Relaxed structures from a DFT study of Co on Al's site in Al2O3 (R-3c)

They can include metastable forms and reference structures, such as a clean host or a free molecule. Learned potentials proposed many of the starting structures, and made any amorphous part.

A periodic cell (Al31CoO48, charge +3, net moment 7 μB), relaxed in DD-RSH-CAM with forces of up to 0.13 eV/Å left:
80
Lattice="-4.7595 -8.2436 0 -9.5189 0 0 -4.7595 -2.7479 -8.6638" pbc="T T T"
Al -9.628 -8.152 -8.498
Al -7.164 -4.266 -8.497
Al -11.758 -4.073 -8.498
Al -14.276 -8.243 -8.429
O -8.722 -9.579 -7.657
O -13.448 -4.139 -7.667
O -6.381 -2.767 -7.66
O -13.316 -9.618 -7.583
O -15.945 -8.387 -7.582
O -11.215 -8.353 -7.561
O -8.821 -6.765 -7.604
O -13.565 -6.723 -7.582
O -10.963 -5.465 -7.604
O -6.191 -5.539 -7.562
O -8.766 -4.259 -7.603
O -11.142 -2.595 -7.562
Al -7.197 -6.912 -6.748
Al -11.901 -6.798 -6.747
Al -9.45 -2.779 -6.748
Co -4.758 -2.753 -6.546
Al -9.517 -5.497 -6.251
Al -16.473 -9.638 -6.173
Al -11.972 -9.451 -6.173
Al -14.384 -5.651 -6.171
O -7.911 -8.214 -5.508
O -12.672 -5.533 -5.504
O -7.967 -2.748 -5.507
O -14.902 -9.741 -5.371
O -10.311 -9.706 -5.386
O -12.669 -8.042 -5.371
O -15.257 -6.958 -5.37
O -10.471 -6.852 -5.42
O -7.866 -5.648 -5.421
O -5.474 -4.085 -5.389
O -10.212 -3.994 -5.421
O -12.764 -2.705 -5.385
Al -9.523 -8.222 -4.581
Al -11.873 -4.13 -4.581
Al -7.153 -4.142 -4.581
Al -14.276 -8.247 -4.488
Al -11.893 -6.877 -4.062
Al -7.133 -6.863 -4.062
Al -9.526 -2.75 -4.062
Al -4.756 -2.748 -3.974
O -8.786 -6.994 -3.275
O -11.178 -5.38 -3.274
O -8.585 -4.115 -3.276
O -3.822 -4.122 -3.253
O -6.413 -2.873 -3.254
O -4.035 -1.252 -3.253
O -6.214 -8.255 -3.221
O -10.979 -8.242 -3.239
O -13.556 -6.977 -3.219
O -6.408 -5.389 -3.239
O -11.163 -2.858 -3.237
O -8.779 -1.259 -3.22
Al -9.516 -5.497 -2.439
Al -4.747 -5.483 -2.438
Al -7.13 -1.391 -2.438
Al -2.393 -1.373 -2.437
Al -14.278 -8.244 -1.881
Al -9.502 -8.243 -1.946
Al -11.902 -4.138 -1.945
Al -7.147 -4.112 -1.946
O -7.856 -8.378 -1.093
O -10.211 -6.754 -1.103
O -12.842 -5.497 -1.091
O -8.081 -5.471 -1.101
O -10.257 -4.267 -1.102
O -5.501 -4.229 -1.107
O -3.105 -2.656 -1.107
O -7.852 -2.619 -1.094
O -5.665 -1.366 -1.107
O -12.637 -8.316 -0.997
O -5.517 -6.79 -0.999
O -10.399 -1.386 -1
Al -11.824 -6.814 -0.297
Al -7.222 -6.839 -0.298
Al -9.503 -2.837 -0.297
Al -4.757 -2.75 -0.255

A periodic cell (Al31CoO48, charge +2, net moment 2 μB), relaxed in DD-RSH-CAM with forces of up to 0.13 eV/Å left:
80
Lattice="-4.7595 -8.2436 0 -9.5189 0 0 -4.7595 -2.7479 -8.6638" pbc="T T T"
Al -9.62 -8.138 -8.498
Al -7.184 -4.26 -8.519
Al -14.28 -8.224 -8.43
Al -11.885 -4.101 -8.426
O -8.699 -9.555 -7.688
O -6.434 -2.75 -7.674
O -13.323 -9.627 -7.59
O -15.95 -8.39 -7.585
O -11.205 -8.366 -7.563
O -13.554 -6.76 -7.566
O -8.809 -6.76 -7.596
O -10.969 -5.478 -7.588
O -6.218 -5.526 -7.584
O -13.533 -4.259 -7.578
O -8.777 -4.253 -7.606
O -11.174 -2.605 -7.548
Al -9.464 -2.78 -6.75
Al -7.159 -6.891 -6.746
Al -11.895 -6.826 -6.733
Co -4.707 -2.832 -6.631
Al -9.514 -5.508 -6.252
Al -16.487 -9.644 -6.163
Al -11.939 -9.483 -6.177
Al -14.29 -5.56 -6.231
O -7.885 -8.203 -5.494
O -7.971 -2.753 -5.498
O -14.901 -9.739 -5.382
O -10.268 -9.739 -5.428
O -12.646 -8.076 -5.376
O -15.219 -6.908 -5.403
O -10.444 -6.878 -5.422
O -12.622 -5.602 -5.413
O -7.863 -5.639 -5.418
O -10.207 -3.997 -5.417
O -12.748 -2.716 -5.378
O -5.47 -4.077 -5.345
Al -9.51 -8.245 -4.581
Al -11.866 -4.133 -4.565
Al -7.137 -4.139 -4.574
Al -14.268 -8.225 -4.519
Al -11.891 -6.857 -4.077
Al -7.128 -6.856 -4.083
Al -9.509 -2.741 -4.064
Al -4.759 -2.76 -4.023
O -8.78 -6.989 -3.273
O -11.16 -5.374 -3.253
O -8.581 -4.112 -3.269
O -4.038 -1.26 -3.264
O -10.976 -8.241 -3.248
O -6.214 -8.242 -3.248
O -13.557 -6.979 -3.222
O -6.406 -5.388 -3.231
O -3.816 -4.113 -3.247
O -11.157 -2.856 -3.244
O -6.41 -2.861 -3.243
O -8.777 -1.252 -3.224
Al -9.509 -5.494 -2.43
Al -4.736 -5.475 -2.447
Al -7.13 -1.375 -2.404
Al -2.386 -1.365 -2.445
Al -9.521 -8.244 -1.95
Al -14.28 -8.246 -1.898
Al -11.894 -4.125 -1.934
Al -7.155 -4.099 -1.943
O -7.882 -8.37 -1.109
O -10.217 -6.749 -1.1
O -12.84 -5.489 -1.099
O -8.079 -5.471 -1.1
O -10.251 -4.242 -1.082
O -5.51 -4.223 -1.102
O -3.135 -2.652 -1.114
O -7.87 -2.616 -1.081
O -10.453 -1.378 -1.057
O -5.698 -1.355 -1.087
O -12.643 -8.316 -1.02
O -5.516 -6.79 -0.996
Al -11.835 -6.826 -0.3
Al -7.229 -6.847 -0.297
Al -4.792 -2.729 -0.252
Al -9.511 -2.767 -0.241

A periodic cell (Al31CoO48, charge -1, net moment 3 μB), relaxed in DD-RSH-CAM:
80
Lattice="-4.7595 -8.2436 0 -9.5189 0 0 -4.7595 -2.7479 -8.6638" pbc="T T T"
Al -14.277 -8.244 -8.422
Al -9.51 -8.23 -8.426
Al -11.888 -4.136 -8.425
Al -7.154 -4.123 -8.425
O -13.389 -9.601 -7.581
O -8.501 -9.492 -7.625
O -11.162 -8.357 -7.58
O -15.894 -8.333 -7.579
O -13.545 -6.798 -7.58
O -8.78 -6.739 -7.585
O -10.961 -5.512 -7.585
O -6.215 -5.491 -7.58
O -13.485 -4.377 -7.622
O -8.808 -4.237 -7.584
O -11.172 -2.639 -7.581
O -6.563 -2.618 -7.624
Co -4.756 -2.748 -6.849
Al -11.903 -6.879 -6.738
Al -7.126 -6.873 -6.738
Al -9.52 -2.739 -6.739
Al -16.679 -9.625 -6.259
Al -11.881 -9.636 -6.259
Al -14.269 -5.476 -6.259
Al -9.517 -5.498 -6.26
O -15.004 -9.733 -5.411
O -12.624 -8.134 -5.412
O -7.863 -8.124 -5.408
O -15.2 -6.872 -5.411
O -10.441 -6.868 -5.412
O -12.615 -5.618 -5.408
O -7.868 -5.614 -5.412
O -10.241 -4.014 -5.413
O -8.071 -2.754 -5.407
O -10.293 -9.689 -5.343
O -5.5 -4.075 -5.344
O -12.758 -2.731 -5.343
Al -14.275 -8.245 -4.58
Al -9.521 -8.244 -4.567
Al -11.891 -4.12 -4.567
Al -7.136 -4.13 -4.566
Al -4.758 -2.749 -4.153
Al -11.899 -6.869 -4.094
Al -7.138 -6.873 -4.094
Al -9.516 -2.749 -4.094
O -8.796 -6.979 -3.253
O -11.162 -5.379 -3.255
O -8.592 -4.13 -3.255
O -10.984 -8.228 -3.223
O -6.21 -8.245 -3.249
O -13.55 -6.984 -3.248
O -6.418 -5.401 -3.223
O -3.823 -4.118 -3.245
O -11.148 -2.859 -3.222
O -6.41 -2.871 -3.244
O -8.79 -1.259 -3.249
O -4.038 -1.255 -3.245
Al -9.517 -5.496 -2.404
Al -4.747 -5.49 -2.41
Al -7.137 -1.386 -2.41
Al -2.388 -1.369 -2.409
Al -14.276 -8.246 -1.923
Al -9.529 -8.248 -1.934
Al -11.892 -4.112 -1.934
Al -7.129 -4.133 -1.934
O -12.628 -8.363 -1.074
O -7.884 -8.359 -1.114
O -10.249 -6.756 -1.089
O -5.48 -6.762 -1.075
O -12.811 -5.481 -1.115
O -8.062 -5.504 -1.088
O -10.238 -4.235 -1.088
O -5.479 -4.239 -1.081
O -7.855 -2.654 -1.115
O -3.106 -2.632 -1.081
O -10.442 -1.371 -1.073
O -5.686 -1.381 -1.081
Al -7.156 -6.883 -0.237
Al -11.896 -6.848 -0.237
Al -9.495 -2.76 -0.236
Al -4.756 -2.75 -0.238

A periodic cell (Al31CoO48, charge -2, net moment 2 μB), relaxed in DD-RSH-CAM:
80
Lattice="-4.7595 -8.2436 0 -9.5189 0 0 -4.7595 -2.7479 -8.6638" pbc="T T T"
Al -14.276 -8.244 -8.421
Al -9.508 -8.246 -8.415
Al -11.903 -4.129 -8.415
Al -7.139 -4.113 -8.415
O -13.407 -9.593 -7.586
O -8.465 -9.453 -7.647
O -11.162 -8.352 -7.581
O -15.879 -8.323 -7.586
O -13.543 -6.817 -7.586
O -8.779 -6.735 -7.584
O -10.959 -5.515 -7.585
O -6.22 -5.494 -7.582
O -13.469 -4.428 -7.646
O -8.811 -4.237 -7.584
O -11.167 -2.641 -7.581
O -6.614 -2.607 -7.646
Co -4.757 -2.749 -6.8
Al -11.915 -6.882 -6.74
Al -7.116 -6.881 -6.74
Al -9.517 -2.727 -6.741
Al -16.724 -9.652 -6.273
Al -11.836 -9.661 -6.273
Al -9.517 -5.497 -6.265
Al -14.27 -5.423 -6.274
O -15.007 -9.735 -5.414
O -12.622 -8.136 -5.414
O -7.865 -8.122 -5.408
O -15.199 -6.868 -5.413
O -10.441 -6.862 -5.41
O -12.615 -5.618 -5.408
O -7.872 -5.617 -5.41
O -10.236 -4.016 -5.411
O -8.071 -2.756 -5.407
O -10.316 -9.655 -5.292
O -5.518 -4.113 -5.292
O -12.717 -2.728 -5.291
Al -14.276 -8.246 -4.591
Al -9.521 -8.237 -4.56
Al -11.886 -4.125 -4.56
Al -7.142 -4.132 -4.559
Al -4.758 -2.749 -4.211
Al -11.901 -6.873 -4.1
Al -7.133 -6.874 -4.099
Al -9.516 -2.743 -4.099
O -6.211 -8.246 -3.252
O -13.55 -6.984 -3.251
O -8.797 -6.975 -3.259
O -11.158 -5.38 -3.26
O -8.595 -4.134 -3.26
O -8.788 -1.258 -3.251
O -10.989 -8.215 -3.207
O -6.426 -5.412 -3.206
O -3.819 -4.118 -3.241
O -11.134 -2.861 -3.206
O -6.411 -2.875 -3.24
O -4.04 -1.251 -3.241
Al -9.516 -5.497 -2.403
Al -4.744 -5.487 -2.41
Al -7.134 -1.392 -2.41
Al -2.393 -1.368 -2.41
Al -9.534 -8.252 -1.936
Al -14.277 -8.245 -1.911
Al -11.894 -4.106 -1.936
Al -7.123 -4.135 -1.936
O -12.624 -8.366 -1.081
O -7.892 -8.357 -1.132
O -10.251 -6.754 -1.094
O -5.481 -6.756 -1.081
O -12.805 -5.475 -1.133
O -8.063 -5.506 -1.093
O -10.236 -4.235 -1.093
O -5.477 -4.241 -1.078
O -7.854 -2.662 -1.133
O -3.107 -2.63 -1.078
O -10.445 -1.374 -1.081
O -5.687 -1.381 -1.077
Al -7.161 -6.891 -0.234
Al -11.901 -6.841 -0.235
Al -9.487 -2.761 -0.234
Al -4.757 -2.75 -0.235

A periodic cell (Al31CoO48, charge +4), relaxed in DD-RSH-CAM with forces of up to 0.24 eV/Å left:
80
Lattice="-4.7595 -8.2436 0 -9.5189 0 0 -4.7595 -2.7479 -8.6638" pbc="T T T"
Al -9.605 -8.166 -8.559
Al -14.199 -8.253 -8.416
Al -7.288 -4.365 -8.417
Al -11.83 -4.119 -8.289
O -6.051 -3.047 -8.147
O -18.173 -9.964 -8.005
O -13.238 -9.694 -7.602
O -11.15 -8.455 -7.597
O -8.802 -6.806 -7.608
O -6.209 -5.568 -7.583
O -10.952 -5.529 -7.563
O -8.826 -4.281 -7.576
O -15.894 -8.385 -7.54
O -13.51 -6.819 -7.543
O -13.45 -4.366 -7.482
O -11.109 -2.606 -7.506
Al -11.864 -6.884 -6.71
Al -7.157 -6.91 -6.73
Co -4.688 -2.901 -6.722
Al -9.446 -2.787 -6.704
Al -16.479 -9.668 -6.15
Al -11.936 -9.518 -6.177
Al -14.256 -5.572 -6.19
Al -9.527 -5.531 -6.231
O -10.245 -9.779 -5.547
O -7.857 -8.214 -5.481
O -5.463 -4.038 -5.456
O -7.977 -2.764 -5.488
O -12.812 -2.747 -5.459
O -12.631 -8.117 -5.363
O -15.214 -6.899 -5.381
O -10.446 -6.913 -5.413
O -12.606 -5.646 -5.377
O -7.875 -5.65 -5.43
O -10.225 -4.002 -5.383
O -14.896 -9.735 -5.331
Al -9.491 -8.267 -4.645
Al -11.889 -4.16 -4.582
Al -7.154 -4.143 -4.607
Al -14.265 -8.211 -4.539
Al -11.887 -6.853 -4.056
Al -7.151 -6.845 -4.089
Al -4.773 -2.772 -4.148
Al -9.548 -2.728 -4.017
O -8.812 -6.989 -3.28
O -6.427 -5.35 -3.294
O -8.592 -4.081 -3.253
O -3.821 -4.088 -3.289
O -6.404 -2.883 -3.306
O -4.14 -1.258 -3.325
O -11.053 -8.234 -3.18
O -6.247 -8.247 -3.219
O -13.557 -6.954 -3.209
O -11.163 -5.347 -3.235
O -11.18 -2.78 -3.19
O -8.808 -1.2 -3.079
Al -4.774 -5.415 -2.486
Al -7.09 -1.483 -2.487
Al -2.561 -1.326 -2.52
Al -9.51 -5.463 -2.437
Al -9.583 -8.204 -1.956
Al -14.367 -8.08 -1.974
Al -7.166 -4.104 -1.957
Al -11.877 -4.086 -1.938
O -5.571 -6.642 -1.172
O -7.913 -8.385 -1.149
O -10.207 -6.712 -1.086
O -8.077 -5.461 -1.106
O -12.824 -5.431 -1.077
O -10.231 -4.189 -1.062
O -5.517 -4.175 -1.131
O -3.135 -2.611 -1.121
O -7.879 -2.543 -1.07
O -5.794 -1.296 -1.061
O -10.356 -1.048 -0.658
O -12.959 -7.968 -0.504
Al -7.196 -6.859 -0.372
Al -4.833 -2.742 -0.251
Al -11.744 -6.636 -0.241
Al -9.431 -2.828 -0.115

A periodic cell (Al31CoO48, charge +4, net moment 4 μB), relaxed in DD-RSH-CAM:
80
Lattice="-4.7595 -8.2436 0 -9.5189 0 0 -4.7595 -2.7479 -8.6638" pbc="T T T"
Al -9.604 -8.164 -8.567
Al -14.194 -8.264 -8.412
Al -7.298 -4.375 -8.427
Al -11.823 -4.132 -8.291
O -6.072 -3.047 -8.235
O -18.17 -9.916 -8.04
O -13.233 -9.705 -7.597
O -11.14 -8.475 -7.588
O -8.8 -6.808 -7.608
O -6.207 -5.566 -7.588
O -10.949 -5.539 -7.563
O -8.826 -4.283 -7.575
O -15.891 -8.385 -7.539
O -13.509 -6.835 -7.54
O -13.443 -4.402 -7.522
O -11.121 -2.611 -7.499
Al -11.862 -6.888 -6.71
Al -7.159 -6.91 -6.73
Co -4.709 -2.893 -6.719
Al -9.45 -2.792 -6.703
Al -11.951 -9.508 -6.156
Al -14.254 -5.587 -6.193
Al -9.526 -5.53 -6.227
Al -16.468 -9.662 -6.135
O -10.269 -9.754 -5.491
O -7.865 -8.213 -5.48
O -7.979 -2.76 -5.473
O -12.637 -8.103 -5.36
O -15.217 -6.902 -5.385
O -10.449 -6.906 -5.412
O -12.604 -5.636 -5.382
O -7.873 -5.648 -5.431
O -5.478 -4.061 -5.43
O -10.217 -4.002 -5.38
O -12.772 -2.725 -5.399
O -14.886 -9.732 -5.334
Al -9.5 -8.255 -4.628
Al -11.878 -4.149 -4.575
Al -7.157 -4.149 -4.593
Al -14.266 -8.208 -4.54
Al -11.889 -6.844 -4.058
Al -7.156 -6.846 -4.09
Al -4.766 -2.764 -4.113
Al -9.537 -2.725 -4.016
O -8.816 -6.986 -3.282
O -6.432 -5.356 -3.287
O -3.819 -4.087 -3.284
O -6.4 -2.887 -3.294
O -4.141 -1.251 -3.307
O -11.06 -8.229 -3.173
O -6.247 -8.247 -3.228
O -13.559 -6.946 -3.219
O -11.161 -5.344 -3.235
O -8.589 -4.082 -3.248
O -11.166 -2.775 -3.174
O -8.801 -1.193 -3.086
Al -4.774 -5.412 -2.488
Al -7.089 -1.483 -2.488
Al -2.555 -1.324 -2.514
Al -9.509 -5.465 -2.433
Al -9.586 -8.208 -1.956
Al -14.365 -8.072 -1.991
Al -7.167 -4.112 -1.953
Al -11.875 -4.082 -1.939
O -7.926 -8.386 -1.159
O -5.572 -6.638 -1.187
O -10.204 -6.715 -1.083
O -8.075 -5.469 -1.102
O -12.82 -5.42 -1.089
O -10.231 -4.197 -1.062
O -5.52 -4.178 -1.127
O -7.874 -2.551 -1.081
O -3.144 -2.615 -1.123
O -5.795 -1.299 -1.057
O -10.365 -1.065 -0.723
O -12.965 -7.951 -0.527
Al -7.194 -6.874 -0.379
Al -11.741 -6.619 -0.247
Al -4.835 -2.747 -0.249
Al -9.422 -2.844 -0.123

A periodic cell (Al31CoO48, charge +4, net moment 2 μB), relaxed in DD-RSH-CAM with forces of up to 0.15 eV/Å left:
80
Lattice="-4.7595 -8.2436 0 -9.5189 0 0 -4.7595 -2.7479 -8.6638" pbc="T T T"
Al -9.606 -8.153 -8.493
Al -7.176 -4.251 -8.521
Al -14.245 -8.193 -8.426
Al -11.888 -4.097 -8.373
O -15.909 -8.363 -7.651
O -13.337 -9.612 -7.606
O -8.704 -9.529 -7.573
O -11.208 -8.366 -7.564
O -8.804 -6.757 -7.604
O -13.546 -6.732 -7.566
O -10.962 -5.473 -7.583
O -6.202 -5.499 -7.58
O -8.77 -4.25 -7.617
O -6.43 -2.749 -7.596
O -11.163 -2.594 -7.57
O -13.519 -4.201 -7.49
Al -7.146 -6.858 -6.771
Al -11.884 -6.824 -6.766
Al -9.437 -2.787 -6.755
Co -4.789 -2.793 -6.622
Al -16.377 -9.542 -6.313
Al -9.505 -5.508 -6.265
Al -11.952 -9.479 -6.193
Al -14.283 -5.533 -6.221
O -7.842 -8.224 -5.564
O -7.961 -2.752 -5.505
O -14.88 -9.728 -5.406
O -10.267 -9.716 -5.353
O -12.643 -8.07 -5.366
O -15.212 -6.896 -5.406
O -10.44 -6.887 -5.418
O -7.86 -5.655 -5.42
O -12.611 -5.567 -5.414
O -10.193 -4.006 -5.424
O -12.594 -2.7 -5.446
O -5.467 -4.034 -5.298
Al -9.396 -8.216 -4.675
Al -7.179 -4.155 -4.576
Al -14.276 -8.23 -4.516
Al -11.792 -4.176 -4.513
Al -11.976 -6.796 -4.152
Al -7.092 -6.842 -4.077
Al -9.503 -2.741 -4.079
Al -4.89 -2.786 -3.903
O -6.223 -8.251 -3.256
O -8.785 -7.052 -3.303
O -11.176 -5.406 -3.256
O -8.602 -4.133 -3.275
O -11.162 -2.87 -3.278
O -4.041 -1.283 -3.296
O -11.149 -8.248 -3.242
O -13.579 -6.968 -3.224
O -6.419 -5.379 -3.222
O -3.822 -4.1 -3.25
O -6.495 -2.848 -3.19
O -8.806 -1.263 -3.213
Al -9.519 -5.527 -2.451
Al -2.349 -1.397 -2.452
Al -4.754 -5.474 -2.437
Al -7.242 -1.44 -2.29
Al -9.409 -8.301 -1.898
Al -14.309 -8.235 -1.89
Al -11.905 -4.131 -1.906
Al -7.175 -4.125 -1.924
O -10.236 -6.826 -1.214
O -7.828 -8.377 -1.082
O -12.847 -5.508 -1.095
O -8.103 -5.488 -1.108
O -10.256 -4.264 -1.088
O -5.513 -4.23 -1.101
O -3.132 -2.647 -1.123
O -10.447 -1.392 -1.063
O -5.698 -1.355 -1.109
O -12.656 -8.331 -1.015
O -5.523 -6.803 -0.974
O -7.889 -2.633 -1.026
Al -11.807 -6.835 -0.371
Al -7.226 -6.818 -0.291
Al -9.539 -2.778 -0.243
Al -4.79 -2.738 -0.248

A periodic cell (Al31CoO48, charge +4, net moment 6 μB), relaxed in DD-RSH-CAM with forces of up to 0.16 eV/Å left:
80
Lattice="-4.7595 -8.2436 0 -9.5189 0 0 -4.7595 -2.7479 -8.6638" pbc="T T T"
Al -9.621 -8.131 -8.492
Al -7.176 -4.252 -8.518
Al -14.26 -8.207 -8.434
Al -11.882 -4.109 -8.372
O -8.745 -9.592 -7.749
O -13.338 -9.617 -7.599
O -15.934 -8.367 -7.64
O -11.208 -8.364 -7.561
O -8.807 -6.757 -7.598
O -13.557 -6.749 -7.561
O -10.961 -5.48 -7.571
O -6.205 -5.501 -7.575
O -8.766 -4.254 -7.608
O -6.428 -2.738 -7.619
O -13.519 -4.228 -7.512
O -11.169 -2.596 -7.541
Al -7.152 -6.853 -6.764
Al -11.894 -6.829 -6.759
Al -9.427 -2.793 -6.746
Co -4.751 -2.796 -6.641
Al -16.327 -9.511 -6.265
Al -9.51 -5.508 -6.256
Al -11.941 -9.482 -6.195
Al -14.286 -5.535 -6.218
O -12.546 -2.695 -5.569
O -7.823 -8.214 -5.545
O -7.948 -2.755 -5.504
O -14.844 -9.724 -5.391
O -10.23 -9.717 -5.363
O -12.627 -8.078 -5.357
O -15.206 -6.895 -5.4
O -10.436 -6.891 -5.405
O -7.859 -5.657 -5.417
O -12.608 -5.576 -5.418
O -10.191 -4 -5.416
O -5.461 -4.026 -5.302
Al -9.377 -8.211 -4.673
Al -7.175 -4.157 -4.581
Al -14.26 -8.224 -4.504
Al -11.806 -4.163 -4.522
Al -11.964 -6.793 -4.15
Al -7.087 -6.841 -4.069
Al -9.502 -2.744 -4.066
Al -4.916 -2.77 -3.892
O -8.785 -7.045 -3.295
O -11.178 -5.394 -3.259
O -8.601 -4.138 -3.273
O -3.822 -4.078 -3.283
O -11.168 -2.861 -3.278
O -4.055 -1.276 -3.289
O -11.134 -8.237 -3.189
O -6.221 -8.249 -3.249
O -13.569 -6.967 -3.225
O -6.411 -5.373 -3.223
O -6.506 -2.84 -3.187
O -8.807 -1.265 -3.203
Al -9.526 -5.525 -2.447
Al -4.743 -5.469 -2.441
Al -2.364 -1.388 -2.443
Al -7.257 -1.442 -2.274
Al -9.441 -8.293 -1.895
Al -14.311 -8.244 -1.895
Al -11.897 -4.121 -1.914
Al -7.181 -4.132 -1.922
O -10.263 -6.816 -1.188
O -7.845 -8.38 -1.088
O -12.854 -5.485 -1.122
O -8.106 -5.499 -1.107
O -10.257 -4.261 -1.085
O -5.516 -4.223 -1.104
O -3.137 -2.648 -1.12
O -10.453 -1.392 -1.06
O -5.703 -1.362 -1.086
O -12.652 -8.352 -1.034
O -5.524 -6.803 -0.982
O -7.892 -2.649 -1.025
Al -11.865 -6.836 -0.35
Al -7.231 -6.834 -0.286
Al -9.538 -2.779 -0.233
Al -4.787 -2.734 -0.241

A periodic cell (Al31CoO48, charge +4, net moment 4 μB), relaxed in HSE06 with forces of up to 0.13 eV/Å left:
80
Lattice="-4.7595 -8.2436 0 -9.5189 0 0 -4.7595 -2.7479 -8.6638" pbc="T T T"
Al -9.594 -8.173 -8.563
Al -14.193 -8.267 -8.407
Al -7.303 -4.37 -8.421
Al -11.827 -4.124 -8.298
O -6.066 -3.035 -8.237
O -18.167 -9.922 -8.043
O -13.232 -9.709 -7.597
O -11.132 -8.482 -7.582
O -8.798 -6.809 -7.607
O -6.208 -5.559 -7.586
O -10.954 -5.539 -7.567
O -8.834 -4.277 -7.573
O -15.889 -8.378 -7.54
O -13.51 -6.833 -7.54
O -13.444 -4.39 -7.519
O -11.122 -2.604 -7.514
Al -11.862 -6.893 -6.714
Al -7.159 -6.906 -6.729
Co -4.721 -2.889 -6.707
Al -9.458 -2.785 -6.703
Al -11.947 -9.516 -6.155
Al -14.258 -5.585 -6.199
Al -9.531 -5.528 -6.228
Al -16.481 -9.657 -6.148
O -10.273 -9.748 -5.468
O -7.877 -8.213 -5.483
O -7.98 -2.765 -5.469
O -12.64 -8.103 -5.362
O -15.22 -6.901 -5.389
O -10.449 -6.904 -5.411
O -12.606 -5.628 -5.387
O -7.878 -5.644 -5.431
O -5.487 -4.068 -5.42
O -10.221 -4.002 -5.382
O -12.772 -2.719 -5.393
O -14.888 -9.73 -5.345
Al -9.507 -8.252 -4.617
Al -7.164 -4.153 -4.584
Al -11.877 -4.146 -4.572
Al -14.269 -8.207 -4.543
Al -7.156 -6.852 -4.092
Al -11.888 -6.841 -4.061
Al -4.766 -2.76 -4.108
Al -9.531 -2.723 -4.023
O -8.813 -6.985 -3.28
O -6.434 -5.362 -3.283
O -3.818 -4.087 -3.285
O -6.401 -2.887 -3.293
O -4.137 -1.251 -3.297
O -6.246 -8.251 -3.232
O -11.06 -8.222 -3.171
O -13.551 -6.944 -3.223
O -11.158 -5.346 -3.236
O -8.592 -4.083 -3.247
O -11.157 -2.777 -3.172
O -8.802 -1.199 -3.092
Al -4.773 -5.414 -2.485
Al -7.09 -1.477 -2.488
Al -2.543 -1.327 -2.505
Al -9.506 -5.467 -2.432
Al -9.577 -8.212 -1.953
Al -14.354 -8.08 -1.993
Al -11.874 -4.085 -1.94
Al -7.167 -4.108 -1.947
O -5.569 -6.643 -1.19
O -7.922 -8.39 -1.147
O -10.193 -6.72 -1.084
O -8.071 -5.465 -1.095
O -12.816 -5.426 -1.094
O -10.234 -4.198 -1.062
O -5.52 -4.178 -1.127
O -3.148 -2.62 -1.123
O -7.879 -2.545 -1.083
O -5.791 -1.296 -1.058
O -10.364 -1.077 -0.736
O -12.96 -7.97 -0.545
Al -7.186 -6.877 -0.375
Al -11.734 -6.627 -0.255
Al -4.835 -2.746 -0.254
Al -9.43 -2.837 -0.131

A periodic cell (Al31CoO48, charge +4), relaxed in HSE06 with forces of up to 0.19 eV/Å left:
80
Lattice="-4.7595 -8.2436 0 -9.5189 0 0 -4.7595 -2.7479 -8.6638" pbc="T T T"
Al -9.598 -8.175 -8.552
Al -14.194 -8.255 -8.413
Al -7.293 -4.36 -8.419
Al -11.831 -4.115 -8.297
O -6.049 -3.032 -8.144
O -18.181 -9.954 -7.991
O -13.237 -9.701 -7.599
O -11.146 -8.465 -7.591
O -8.8 -6.807 -7.607
O -6.21 -5.564 -7.586
O -10.958 -5.532 -7.567
O -8.829 -4.275 -7.572
O -15.89 -8.377 -7.543
O -13.511 -6.815 -7.544
O -13.446 -4.369 -7.485
O -11.111 -2.598 -7.523
Al -11.866 -6.889 -6.713
Al -7.158 -6.905 -6.73
Co -4.693 -2.895 -6.727
Al -9.457 -2.78 -6.704
Al -16.495 -9.661 -6.164
Al -11.935 -9.52 -6.172
Al -14.255 -5.567 -6.194
Al -9.531 -5.525 -6.23
O -10.251 -9.775 -5.523
O -7.87 -8.214 -5.481
O -7.987 -2.757 -5.468
O -12.637 -8.114 -5.365
O -15.216 -6.897 -5.385
O -10.447 -6.906 -5.412
O -12.606 -5.641 -5.378
O -7.878 -5.643 -5.431
O -10.229 -4.002 -5.385
O -5.47 -4.04 -5.45
O -12.815 -2.738 -5.448
O -14.906 -9.731 -5.345
Al -9.503 -8.261 -4.632
Al -11.888 -4.156 -4.578
Al -7.159 -4.146 -4.599
Al -14.269 -8.21 -4.542
Al -7.152 -6.852 -4.09
Al -11.889 -6.849 -4.06
Al -4.774 -2.769 -4.146
Al -9.533 -2.726 -4.028
O -8.808 -6.989 -3.28
O -6.425 -5.357 -3.296
O -3.82 -4.089 -3.287
O -6.403 -2.884 -3.301
O -4.136 -1.259 -3.313
O -6.246 -8.253 -3.22
O -11.051 -8.235 -3.188
O -13.549 -6.952 -3.21
O -11.16 -5.353 -3.234
O -8.593 -4.083 -3.248
O -11.172 -2.78 -3.195
O -8.807 -1.203 -3.082
Al -4.774 -5.416 -2.482
Al -7.088 -1.477 -2.489
Al -2.552 -1.335 -2.513
Al -9.507 -5.467 -2.436
Al -9.572 -8.212 -1.956
Al -14.355 -8.083 -1.974
Al -7.166 -4.104 -1.951
Al -11.877 -4.09 -1.941
O -5.57 -6.645 -1.177
O -7.906 -8.392 -1.139
O -10.195 -6.718 -1.089
O -8.072 -5.461 -1.101
O -12.82 -5.437 -1.079
O -10.234 -4.19 -1.068
O -5.519 -4.177 -1.129
O -3.139 -2.617 -1.125
O -7.882 -2.535 -1.071
O -5.788 -1.294 -1.062
O -10.351 -1.06 -0.672
O -12.958 -7.978 -0.518
Al -7.189 -6.866 -0.367
Al -4.833 -2.746 -0.254
Al -11.73 -6.642 -0.246
Al -9.441 -2.826 -0.127
